We ran r2SCAN on LaFe2SbO6 (R32) (remark: not the ground state) and found that its N(E) within ~0.2 eV of E_F is 0.282 states/eV per atom, its spin polarization near the Fermi level is -22.44 % and its maximum spin magnetic moment on a single atom is 4.007 Bohr magnetons.
When an isolated sheet of MoTe2 (in-plane ε_xx = ε_yy = -1.5%) is calculated with PBEsol, the N(E) within ~0.2 eV of E_F is 0.270 states/eV per atom, the strain energy E_s is 7.149 meV atom⁻¹ and the average in-plane stress (tensile positive) is -2.078 N/m.
When NbP (Fm-3m) is calculated with LDA, the N(E) within ~0.2 eV of E_F is 0.727 states/eV per atom and the average Fermi velocity is 6.743 10⁵ m/s.
We ran LDA on HfReSe4 (P2/m) (at 4 GPa) and found that its N(E) within ~0.2 eV of E_F is 0.483 states/eV per atom.
We ran PBEsol on NiPd3Ge4 (Pm) and found that its N(E) within ~0.2 eV of E_F is 0.284 states/eV per atom.
We ran PBEsol on TaNb2N3 (P-3m1) and found that its N(E) within ~0.2 eV of E_F is 0.450 states/eV per atom.
When MnCoP (P-62m) is calculated with PBE, the N(E) within ~0.2 eV of E_F is 0.534 states/eV per atom and the maximum spin magnetic moment on a single atom is 2.686 Bohr magnetons.
We ran r2SCAN on Au (Fm-3m) (external pressure of 4 GPa) and found that its N(E) within ~0.2 eV of E_F is 0.267 states/eV per atom and its average Fermi velocity is 14.36 10⁵ m/s.
We ran PBEsol on C15 ScAl2 (Fd-3m) (at 6 GPa) and found that its N(E) within ~0.2 eV of E_F is 0.592 states/eV per atom and its melting temperature T_m is 1932 K. As measured, ScAl2 (Fd-3m) at ambient pressure has a melting point of 1693 K.
We ran revTPSS on Heusler LuAu2In and found that its N(E) within ~0.2 eV of E_F is 0.391 states/eV per atom and its average Fermi velocity is 8.958 10⁵ m/s.
When Sc3RuC4 (Immm) is calculated with r2SCAN, the N(E) within ~0.2 eV of E_F is 0.316 states/eV per atom.
We ran LDA on MgAg2Sc (Fm-3m) and found that its N(E) within ~0.2 eV of E_F is 0.646 states/eV per atom and its average Fermi velocity is 5.317 10⁵ m/s.
When Zr2SSe3 (P3m1) is calculated with PBE+D3(BJ) (remark: doubtful), the N(E) within ~0.2 eV of E_F is 0.208 states/eV per atom.
When Sn (Ia-3) is calculated with PBEsol, the N(E) within ~0.2 eV of E_F is 0.303 states/eV per atom.
When NaCl-type SnSb (uniaxial [111] strain of -2%) is calculated with r2SCAN (remark: doubtful: the k-mesh, or the interpolation on it, may be too coarse), the N(E) within ~0.2 eV of E_F is 0.414 states/eV per atom and the average Fermi velocity is 13.83 10⁵ m/s.
When Pd3AlPb2Br2 (Imm2) (external pressure of 4.5 GPa) is calculated with r2SCAN, the N(E) within ~0.2 eV of E_F is 0.333 states/eV per atom.
When LiPtGa2 (Fm-3m) is calculated with PBE, the N(E) within ~0.2 eV of E_F is 0.230 states/eV per atom and the average Fermi velocity is 10.70 10⁵ m/s.
When rocksalt HfC is calculated with PBE, the N(E) within ~0.2 eV of E_F is 0.141 states/eV per atom, the G_VRH is 187.1 GPa, the Young's modulus (Voigt–Reuss–Hill average) is 445.4 GPa, the elastic modulus C11 is 509.6 GPa, the elastic modulus C12 is 105.2 GPa and the elastic modulus C44 is 177.6 GPa. Measurements on it find a shear modulus of 182 GPa (NaCl type, 298 K, sample density 11.94 g/cm3, not fully dense), a Young's modulus of 424 GPa (rock salt), a C11 of 500 GPa (B1 NaCl, 298 K), a C12 of 114 GPa (B1 NaCl, 298 K) and a C44 of 180 GPa.
When Sc2Li2Sn (P4/mbm) is calculated with r2SCAN, the N(E) within ~0.2 eV of E_F is 1.074 states/eV per atom.
When ZnB4Sn (Pmmm) (external pressure of 16 GPa) is calculated with rev-vdW-DF2, the N(E) within ~0.2 eV of E_F is 0.193 states/eV per atom.
When SnPbGe2 (R3m) is calculated with LAK, the N(E) within ~0.2 eV of E_F is 0.091 states/eV per atom.
When Cr2PI (Pmn21) (uniaxial [001] strain of +2%, laterally clamped) is calculated with PBE, the N(E) within ~0.2 eV of E_F is 0.668 states/eV per atom, the maximum spin magnetic moment on a single atom is 3.110 Bohr magnetons, the strain energy E_s is 1.846 meV atom⁻¹ and the stress along the uniaxial loading direction (positive for tension) is 1.586 GPa.
When B1 CdTe is calculated with vdW-DF-cx, the N(E) within ~0.2 eV of E_F is 0.423 states/eV per atom, the average Fermi velocity is 5.484 10⁵ m/s, the G_VRH is 25.19 GPa, the Young's modulus (Voigt–Reuss–Hill average) is 66.09 GPa, the ν_H is 0.312 and the v_L (polycrystal) is 3.572 km/s. As measured, CdTe (F-43m) has a shear modulus of 14.2 GPa. As measured, CdTe (cubic, F-43m) has a Young's modulus of 36.52 GPa. As measured, CdTe (zincblende, F-43m) has a Poisson's ratio of 0.41 and a longitudinal speed of sound of 3.4 km/s (300 K).
When an isolated sheet of VSn2PtS8 (in-plane ε_xx = ε_yy = +1.6%) is calculated with PBEsol, the N(E) within ~0.2 eV of E_F is 0.256 states/eV per atom, the spin polarization near the Fermi level is 99.10 %, the maximum spin magnetic moment on a single atom is 1.155 Bohr magnetons, the strain energy E_s is 5.198 meV atom⁻¹ and the average in-plane stress (tensile positive) is 1.345 N/m.